Simulation summary

Formula  Symmetry  Functional  Volume [Å³/atom]  measured
BaAg₂SnTeS₂Se  No. 1  DFT (r2SCAN)  28.5  -
anatase TiO2  I41/amd  hybrid DFT (HSE06)  11.3  volume = 11.36 Å³/atom (diffraction)